With DFT (PBEsol), we obtain for tetragonal Co<sub>3</sub>Pt<sub>5</sub> in P4/mmm a DOS near E<sub>F</sub> (about ±0.2 eV) of 0.993 states/eV per atom, a DOS spin polarization near E<sub>F</sub> of -52.85 %, a maximum local spin moment of 1.942 Bohr magnetons, a m<sub>L</sub> (most magnetic element) of 0.062 Bohr magnetons, an arithmetic mean of the Voigt and Reuss shear moduli of 118.3 GPa and an isotropic Young's modulus in the Voigt–Reuss–Hill (VRH) scheme of 308.3 GPa. With r2SCAN meta-GGA, we obtain for tetragonal LaNiO<sub>2</sub> in P4/mmm a DOS near E<sub>F</sub> (about ±0.2 eV) of 0.120 states/eV per atom, a DOS spin polarization near E<sub>F</sub> of 63.19 % and a maximum local spin moment of 0.939 Bohr magnetons. Calculations on NaCl-type LiBr with DFT (PBEsol) yield an atomic volume of 19.8 Å³ per atom. Measurements on it find a volume of 20.81 Å³/atom (diffraction). With r²SCAN-L, we obtain for trigonal PdNi<sub>6</sub>Ge<sub>4</sub> in P3m1 (remark: doubtful: it includes the strain energy of another functional's geometry) an enthalpy of formation of -0.15 eV/atom.